DFT results

formula  space group  case  theory  result  experimental value
α-TeO2  -  uniaxial strain ∥ [110]: -3.6%, transverse dimensions constant  PBEsol  calculated E_gap 2.59 eV  unstrained TeO2 (P41212): band gap = 3.58 eV (powder, 295 K, diffuse reflectance)
orthorhombic InGaAlP3  Imm2  -  GFN1-xTB (tight binding)  softest optical mode frequency at q = 0 (negative if unstable) 66.52 cm^-1  -